Calculated properties

alpha-V2O5, Mg-on-vanadium substitution, 25% Mg; TASK (remark: doubtful: the cells may differ in a second way, such as a distortion that only some of them made, so their differences needn't come from the stated change); calculated largest E_g near the Fermi energy: 0.723 eV; calculated energy gap between occupied and unoccupied states: 0.723 eV; vs lab value: undoped V2O5 (Pmmn): band gap 2.23 eV
Mg4STe3 (Pmm2), neutral S vacancy, 32-atom cell; r²SCAN+D3(BJ)-ATM; calculated largest E_g near the Fermi energy: 1.771 eV; calculated energy gap between occupied and unoccupied states: 1.771 eV
NaCaCrH6 (F-43m), neutral Ca vacancy, 36-atom cell; vdW-DF (remark: doubtful); calculated largest E_g near the Fermi energy: 0.882 eV
Sr4SSe3 (P2/c); HSE06; calculated largest E_g near the Fermi energy: 3.145 eV; calculated energy gap between occupied and unoccupied states: 3.145 eV
trigonal ScInAl6N8 (P3m1, #156); HSE06; calculated largest E_g near the Fermi energy: 2.630 eV; calculated energy gap between occupied and unoccupied states: 2.630 eV
monoclinic GeS2O8 (C2/m, #12), Cl-on-O substitution (site 3 of 3), 1 in 24; rVV10; calculated largest E_g near the Fermi energy: 1.839 eV; calculated energy gap between occupied and unoccupied states: 0.315 eV
wurtz-stannite Cu2ZnSiS4, Sn-on-Cu substitution, 1 in 8; BEEF-vdW; calculated largest E_g near the Fermi energy: 1.116 eV; calculated energy gap between occupied and unoccupied states: 0.000 eV; vs lab value: undoped Cu2ZnSiS4 (orthorhombic wurtz-stannite, Pmn21): optical gap 3.25 eV (optical band edge)
tetragonal Rb2NaIrCl6 (I4/m, #87), neutral Cl self-interstitial, 30-atom cell; HSE06; calculated largest E_g near the Fermi energy: 2.291 eV; calculated energy gap between occupied and unoccupied states: 0.252 eV; total spin magnetic moment of the cell: 1 μ_B; largest single-site spin moment (m_max): 0.268 μ_B
monoclinic BeZn5S3Se3 (Cm, #8); r²SCANh; calculated largest E_g near the Fermi energy: 3.027 eV; calculated energy gap between occupied and unoccupied states: 3.027 eV
monoclinic PbBiO2F (P21/m, #11); PBE0; calculated largest E_g near the Fermi energy: 3.896 eV; calculated energy gap between occupied and unoccupied states: 3.896 eV
Mg3BN3 (P63/mmc), Ge substituting for B, 16.7% Ge; r²SCAN0; calculated largest E_g near the Fermi energy: 2.356 eV; calculated energy gap between occupied and unoccupied states: 2.356 eV; total spin magnetic moment of the cell: 1 μ_B; largest single-site spin moment (m_max): 0.201 μ_B
cubic Fr2ScTlBr6 (Fm-3m, #225), neutral Sc antisite on the Br site, 30-atom cell; HSE06; calculated largest E_g near the Fermi energy: 2.179 eV; calculated energy gap between occupied and unoccupied states: 0.813 eV; total spin magnetic moment of the cell: 4 μ_B; largest single-site spin moment (m_max): 1.083 μ_B
chalcopyrite MgGeAs2, Zn-on-Mg substitution, 1 in 8; PBEsol; calculated largest E_g near the Fermi energy: 0.552 eV; calculated energy gap between occupied and unoccupied states: 0.552 eV
Mg3Al2Se6 (R3), Zn substituting for Mg, 1 in 9; DD-r²SCANH; calculated largest E_g near the Fermi energy: 3.800 eV; calculated energy gap between occupied and unoccupied states: 3.800 eV
monoclinic SiO2 (C2/c, #15), vanadium-on-Si substitution (site 2 of 2), 1 in 18; PBEsol (remark: doubtful); calculated largest E_g near the Fermi energy: 3.398 eV; vs lab value: undoped SiO2 (α-quartz, P3121): band gap 8.9 eV
rhombohedral Pb2HfSnO6 (R3, #146), neutral vacancy on the Pb sublattice (site 1 of 2), 30-atom cell; r²SCAN+rVV10; calculated largest E_g near the Fermi energy: 2.105 eV; calculated energy gap between occupied and unoccupied states: 0.435 eV
orthorhombic In2Ga3N5 (Imm2, #44), Cd-on-Ga substitution (site 2 of 2), 1 in 9; LDA; calculated largest E_g near the Fermi energy: 0.397 eV; calculated energy gap between occupied and unoccupied states: 0.000 eV; vs lab value: In2Ga3N5 (alloy, P63mc): band gap 2.05 eV (film, optical transmission)
trigonal Hf2Sn2S5Se3 (P3m1, #156), neutral vacancy on the S sublattice (site 5 of 5), 48-atom cell; DD-RSH-CAM (remark: doubtful: the moment doesn't fit the electron count, so bands are partly filled on this k-mesh); calculated largest E_g near the Fermi energy: 0.460 eV; calculated energy gap between occupied and unoccupied states: 0.000 eV; total spin magnetic moment of the cell: 1.5 μ_B; largest single-site spin moment (m_max): 0.129 μ_B
La2MoO6 (I41/acd), Co substituting for Mo, 1 in 4; r²SCAN; calculated largest E_g near the Fermi energy: 1.070 eV; calculated energy gap between occupied and unoccupied states: 0.708 eV; vs lab value: La2MoO6 (I41/acd): optical gap 3.65 eV (at an unstated temperature, by reflection spectroscopy, on a powder)
MgCd2S3 (Immm), Se substituting for S (site 2 of 2), 1 in 15; PBEsol; calculated largest E_g near the Fermi energy: 0.474 eV; calculated energy gap between occupied and unoccupied states: 0.474 eV
1T-PtS2, Hf-on-Pt substitution, 1 in 9; HSE06; calculated largest E_g near the Fermi energy: 1.654 eV; calculated energy gap between occupied and unoccupied states: 1.654 eV; vs lab value: undoped PtS2 (P-3m1): band gap 0.95 eV
α-CuP2O4H4; SCAN0 (remark: doubtful); calculated largest E_g near the Fermi energy: 6.083 eV
tetragonal Zn2PBr (I-42d, #122); PBEsol; calculated largest E_g near the Fermi energy: 1.721 eV; calculated energy gap between occupied and unoccupied states: 1.721 eV
cubic perovskite RbUO3; r²SCAN; calculated largest E_g near the Fermi energy: 1.455 eV; calculated energy gap between occupied and unoccupied states: 1.233 eV